* W2AuSe4 [Fd-3m]: PET-OMat-S (machine-learned potential) bulk modulus 87 GPa
* hexagonal GaTe [P6₃/mmc, #194], pressure: 4 GPa: r2SCAN+D3(BJ) volume 27 Å³/atom [measured: GaTe (C2/m) at ambient pressure: volume = 29.94 Å³/atom (diffraction)]
* Pb₂IrBiO₆ [R-3, #148]: HSE (remark: doubtful: a missing or small moment may come from starting with too little spin, or none) formation energy -0.8 eV/atom
* Al2TeS [P4/mmm]: LDA density of states within about 0.2 eV of the Fermi level 0.354 states/eV per atom, mean Fermi velocity 8.455 10⁵ m/s
* MgScSn₆ [P4/mmm, #123]: GGA-PBEsol bulk modulus 60 GPa
* La6MoO12 [R-3]: PET-OMat-S (machine-learned potential) elastic constant C44 52.70 GPa, Poisson's ratio (Hill average) 0.305, longitudinal speed of sound in a polycrystal 5.618 km/s, transverse speed of sound in a polycrystal 2.974 km/s, elastic Debye temperature 391.2 K
* Na₃PuO₄ [Fmmm, #69], +3.6% isotropic strain within the (001) plane: SOGGA largest spin moment on one atom 3.311 μB
* CdMg₄S₃Te₂ [Imm2, #44]: PET-OMAD-S (machine-learned potential) volume 27 Å³/atom